crystal & symmetry & functional & enthalpy of formation [eV per atom] & experiment \\
\hline
Zr5Sn3 & P63/mcm & MACE-MPA-0 (machine-learned potential) & -0.57 & formation enthalpy -570 kJ/mol, or -0.738 eV per atom \\